Calculated properties

| formula | space group | functional | calculated bandgap [eV] | expt. |
|---|---|---|---|---|
| ZnNaH$_3$ | Pm-3m | PBEsol | 0.00 | - |
| SnSi$_2$Ge$_3$ | Imm2 | HSE06 | 0.83 | - |
| ordered In$_{0.5}$Sc$_{0.5}$N | Pna2$_1$ | PBEsol | 2.00 | - |
| ordered Zr$_{0.5}$Ti$_{0.5}$O$_2$ | P2/c | GLLB-SC | 5.28 | Zr0.5Ti0.5O2 (alloy, Pbcn): band gap = 3.65 eV (diffuse reflectance at room temperature) |